First-principles data

cubic SrTiO3 (space group Pm-3m), +1.6% biaxial strain in the (110) plane | PBEsol | cell volume per atom 12.1 Å³/atom; vs experimental value: unstrained SrTiO3 (Pm-3m): volume 11.91 Å³/atom (diffraction)